Simulation summary

- alpha-LiAlO2 (R-3m): PBE+D3(BJ) (remark: doubtful: it includes the strain energy of another functional's geometry) formation energy -2.85 eV atom⁻¹ [experiment: LiAlO2 (phase not stated): formation enthalpy -1188.7 kJ/mol (298 K)]
- CsRbKCrF6 (F-43m): PBEsol+U (remark: doubtful) average electron effective mass 2.78 mₑ
- monoclinic zirconia, lanthanum-on-zirconium substitution, on 1 of 8 sublattice sites: mBJ cell spin magnetic moment 1 μB, largest on-site spin moment 0.435 μB
- Nb4P4Se3S (C2): PBEsol average volume per atom 16.7 A^3/atom
- WMoSi4 (P4/mmm): PBEsol average volume per atom 13.4 A^3/atom
- TiMoFe2(110) (P4/mmm), thickness t = 8.3 Å: LDA (remark: doubtful: it includes the strain energy of another functional's geometry) γ_surf 2.71 J/m²
- InGaAl2O6 (Cm): PBE average volume per atom 11.3 A^3/atom
- MnP (manganese phosphide) (Pnma): PBEsol electronic density of states near the Fermi level (within about 0.2 eV) 0.650 states/eV per atom, spin polarisation in the vicinity of the Fermi level -20.34 %, largest on-site spin moment 1.236 μB [experiment: ordered moment 1.29 μB (for Mn)]
- HfGeSn2O8 (Immm): MACE-MPA-0 (machine-learned potential) bulk modulus B 177 GPa
- Si2GeC (P-4m2): PBE bulk modulus B 113 GPa
- BaSrTiSnO6 (Pmmm): PBE0 calculated band gap 4.64 eV
- SiGe(0001) (R-3m), H-terminated 19.4 Å slab: PBE E_vac − E_VBM 4.58 eV
- CrSi2 (chromium disilicide) (I4/mmm), (110) surface plane, thickness t = 10.8 Å: SevenNet-l3i5 (machine-learned potential) γ_surf 1.64 J/m²
- NbSeTe (P-3m1), ultrathin sheet, 3-layer: PBE+D3(BJ) electronic density of states near the Fermi level (within about 0.2 eV) 1.002 states/eV per atom
- Cd2SSe (P3m1): PBE calculated band gap 0.67 eV
- ScInO3 (R3c): PBEsol elastic stiffness c33 230.2 GPa, elastic stiffness c44 71.50 GPa, Poisson's ratio (Voigt–Reuss–Hill average) 0.322, longitudinal wave velocity of the polycrystalline aggregate 6.886 km s⁻¹, vt (polycrystal) 3.526 km s⁻¹, elastic Debye temperature θD 512.1 K